Formula; Symmetry; Case; measured; Theory; Remark; Result
Pb₂SrCl₆; I4/mmm, no. 139; -; -; PBE; -; "density ρ 3.817 g cm⁻³; mean nearest-neighbour (NN) spacing 2.791 angstrom; unit-cell parameter a 5.738 angstrom; cell length c 18.89 angstrom; average Sr-site bond length (6 nearest neighbors) 2.896 angstrom"
Cs₂SnGeBr₆; P4/m, no. 83; +0.8% equibiaxial strain in (100); unstrained Cs2SnGeBr6 (alloy, Pm-3m): band gap 1.9 eV (diffuse reflectance); PBE; -; theoretical band gap E_g 0.3 eV
Mo₂W₃N₅; P6̄m2, no. 187; -; -; PET-OMat-S (machine-learned potential); -; "isotropic shear modulus μ (Hill approximation) 130.2 GPa; E_VRH 347.8 GPa; elastic stiffness constant C11 576.0 GPa; elastic stiffness constant C12 210.1 GPa; elastic stiffness constant C13 255.0 GPa; elastic stiffness constant C33 580.3 GPa"
Pb₂Cr₂Te₅; P3̄m1, no. 164; -; -; rVV10; -; "DOS near E_F (about ±0.2 eV) 0.297 states/eV per atom; spin polarization around the Fermi energy 62.60 %; largest single-site spin moment (m_max) 3.117 Bohr magnetons"
GeSiO4; I-4; -0.75% biaxial strain in the (110) plane; -; HSE06@PBE; -; theoretical minimum vertical band gap 6.463 eV
Nb₂RhGa; Pmmm, no. 47; -; -; PBE; -; theoretical band gap E_g 0.0 eV
ZrWO₅; I4mm, no. 107; -; -; PET-OMAD-S (machine-learned potential); -; mean atomic volume 19 A^3/atom
MgZn2O3; Cm; +1% biaxial strain in the (010) plane; -; rigid-ion Morse (force field); -; "energy relative to the unstrained structure 1.089 meV/atom; half-trace of the in-plane stress tensor (compression negative) 1.525 GPa"
W₃CP₂; R32, no. 155; fixed Ta₃CP₂ cell; -; PBEsol; -; bulk modulus B_0 194 GPa
ZrTiSe₄; P2/m, no. 10; -1% equibiaxial strain in (100); -; PBE+D3(BJ); -; "DOS near E_F (about ±0.2 eV) 0.229 states/eV per atom; energy relative to the unstrained structure 1.970 meV/atom; half-trace of the in-plane stress tensor (compression negative) -1.318 GPa"
GeSe; -; nanosheet, +0.75% in-plane biaxial strain; -; WC; -; conduction-band effective mass 0.21 m0
Pb2TiMnO6; P4/mmm; +1% biaxial strain in the (001) plane; -; MACE-MPA-0 (machine-learned potential); -; mean atomic volume 12 A^3/atom
Al₃PAs₂; P3m1, no. 156; (0001) in-plane biaxial strain of +2.4%, no out-of-plane cell relaxation; -; PBEsol; without LO-TO splitting; top zone-centre optical mode 410 cm⁻¹
Ca₄ZnO₅; I4/mmm, no. 139; uniaxially strained by -0.8% along [001]; -; rigid-ion Morse (force field); -; mean atomic volume 13 A^3/atom
BaPd₂P₂; P4/mmm, no. 123; -; -; PBEsol; -; DOS near E_F (about ±0.2 eV) 0.358 states/eV per atom
BiMnS₃; C2/m, no. 12; (010) in-plane biaxial strain of +2.25%, no out-of-plane cell relaxation; -; LDA; -; conduction-band effective mass 0.54 m0
ZrHfCN; R3m, no. 160; -; -; PBE; -; "density ρ 9.923 g cm⁻³; mean nearest-neighbour (NN) spacing 2.300 angstrom; unit-cell parameter a 3.269 angstrom; cell length c 16.04 angstrom; average Hf-site bond length (6 nearest neighbors) 2.297 angstrom"
stannite Cu2HgSiTe4; I-42m; -3.6% biaxial strain in the (001) plane; unstrained Cu2HgSiTe4 (tetragonal, I-42m): a = 6.095 Å, density 6.5416 g/cm³ (calculated from X-ray cell); PBEsol; -; "unit-cell parameter a 5.882 angstrom; cell length c 12.30 angstrom; density ρ 6.759 g cm⁻³; mean nearest-neighbour (NN) spacing 2.556 angstrom; min. Hg–1NN distance 2.784 angstrom; first-shell Hg bond distance (max.) 2.784 angstrom"
SrPbTa2O6; Fm-3m; -; -; SevenNet-l3i5 (machine-learned potential); -; Debye temperature (elastic) 377.4 K
Ba₂ScSbS₆; Fm3̄m, no. 225; -; -; LDA; -; DOS near E_F (about ±0.2 eV) 0.260 states/eV per atom
Nb₃TiO₈; Cmmm, no. 65; -; -; PBE; -; "unit-cell parameter a 6.818 angstrom; unit-cell edge length b 6.908 angstrom; cell length c 5.947 angstrom; density ρ 5.390 g cm⁻³; mean nearest-neighbour (NN) spacing 2.011 angstrom; min. Ti–1NN distance 1.964 angstrom"
MgLu₂O₄; I4/mmm, no. 139; -; -; MACE-MPA-0 (machine-learned potential); without LO-TO splitting; top zone-centre optical mode 878 cm⁻¹
cubic double perovskite Ba₂YNbO₆; -; +1% equibiaxial strain in (111); unstrained Ba2YNbO6 (Fm-3m): volume 14.99 Å³/atom (diffraction); PBEsol; -; mean atomic volume 15 A^3/atom
Al₂BP₃; C222, no. 21; -; -; PBEsol; -; energy per atom referenced to the I4̄m2 atomic arrangement -41.27 meV/atom